Computed values

[HSE06 hybrid DFT] SnSc4Se3 (Cmmm): computed band gap = 0.00 eV
[r2SCAN meta-GGA] USc6O12 (R-3) (remark: doubtful): hole mass (harmonic mean over directions) = 2.190 m_e
[r2SCAN meta-GGA] MoB (I4_1/amd): bulk modulus = 325 GPa; vs observed: bulk modulus 311 GPa (powder, angle-dispersive X-ray diffraction in a diamond anvil cell)
[MACE-MPA-0 (machine-learned potential)] Sn3ZrLu4O14 (R-3m): volume = 12.7 Å³/atom
[AM05] ordered Al0.5Ga0.5N (P3m1): hole mass (harmonic mean over directions) = 0.707 m_e
[DFT (PBEsol)] rutile-type SiO2: energy relative to the C2/m structure = -49.74 meV/atom
[r2SCAN meta-GGA] V2InO6 (C2/m), +2.25% biaxial strain in the (001) plane, other dimensions held: computed band gap = 0.00 eV
[r2SCAN meta-GGA] RuTiSrBaO6 (F-43m): density of states within about 0.2 eV of the Fermi level = 0.215 states/eV per atom, spin polarisation near the Fermi level = -100 %, largest spin moment on one atom = 1.249 μB
[RPA@r2SCAN] PbMg2H6 (P-31m): formation energy = 0.04 eV/atom
[r2SCAN-L] CdAg2SiSe3Te (Cm), under 1 GPa: mean electron effective mass = 0.11 m_e
[DFT-LDA] NbKS3 (Amm2): volume = 22.0 Å³/atom
[HSE06 hybrid DFT] GaPd6 (R-3): density of states within about 0.2 eV of the Fermi level = 0.555 states/eV per atom
[DFT (PBEsol)] Pb3P2Se6 (P-3), -2% uniaxial strain parallel to [1-100]: mean electron effective mass = 0.37 m_e
[DFT (PBEsol)] ordered Ba0.5Sr0.5Zr0.5Ti0.5O3 (F-43m): computed band gap = 2.40 eV
[DFT-LDA] spinel In2CdO4 (Fd-3m), under 4 GPa (remark: doubtful): hole mass (harmonic mean over directions) = 1.584 m_e
[r2SCAN meta-GGA] rocksalt CrC, -3% equibiaxial strain in (001), other strain components zero (remark: doubtful): spin polarisation near the Fermi level = 66.23 %, energy relative to the unstrained cell = 34.14 meV/atom, mean in-plane stress, positive in tension = -22.10 GPa
[DFT (PBEsol)] Pt9MnSc2 (I4/mmm) (remark: not the ground state): volume = 15.1 Å³/atom
[HSE06 hybrid DFT] AuTa3 (Cmmm), under 8 GPa: transverse speed of sound in a polycrystal = 1.892 km/s, elastic Debye temperature = 246.8 K
[DFT (PBEsol)] Cs4MgCdPb2 (C2/m): elastic Debye temperature = 92.58 K
[DFT-LDA] CdAsP (C2): density of states within about 0.2 eV of the Fermi level = 0.299 states/eV per atom
[DFT (PBEsol)] Al6RuNi5 (Cmmm): elastic Debye temperature = 449.0 K
[r2SCAN meta-GGA] Pb2BaTe3 (P-3m1), +1% equibiaxial strain in (0001), other strain components zero: mean electron effective mass = 0.21 m_e
[HSE06 hybrid DFT] K2MgCl2I2 (I4/mmm), at 2 GPa: onset of strong absorption (10 per μm) = 6.187 eV, reflectance at 589 nm = 8.332 %, refractive index at 589 nm = 1.812, extinction coefficient at 589 nm = 0.000, refractive index at 193 nm = 2.397, extinction coefficient at 193 nm = 0.192
[CAM-B3LYP] ZnAg2GeSSe3 (Cm): computed smallest direct gap = 3.480 eV
[r2SCAN meta-GGA] CsBe4Sb3 (P4/mmm): density of states within about 0.2 eV of the Fermi level = 0.040 states/eV per atom
[HSE06 hybrid DFT] CrCoPd6 (P4/mmm) (remark: not the ground state): computed band gap = 0.00 eV
[DFT-LDA] CH3F2NOS (P-1), under 2 GPa: mean electron effective mass = 1.77 m_e
[r2SCAN meta-GGA] SnMn2 (P-62m), spin-paired calculation (remark: doubtful: it includes the strain energy of another functional's geometry): energy relative to the ferromagnetic start = 1205 meV per Mn atom
[DFT (PBEsol)] Co4P4Se3S (R3), +3% biaxial strain in the (11-20) plane: energy relative to the unstrained cell = 25.67 meV/atom, mean in-plane stress, positive in tension = 9.574 GPa
[PET-OMat-S (machine-learned potential)] Zn5HgSTe3Se2 (Pm): shear modulus (Hill average) = 21.66 GPa, Young's modulus (Hill average) = 56.31 GPa, Poisson's ratio (Hill average) = 0.300, longitudinal speed of sound in a polycrystal = 3.666 km/s, transverse speed of sound in a polycrystal = 1.960 km/s, elastic Debye temperature = 217.2 K
[rev-vdW-DF2] Sn2Ag2Ca3As4 (P-3m1), (0001)-plane biaxial strain: +1%: volume = 25.5 Å³/atom
[SCAN] Pt3CoZr4Ge4 (Pm): density of states within about 0.4 eV of the Fermi level = 0.473 states/eV per atom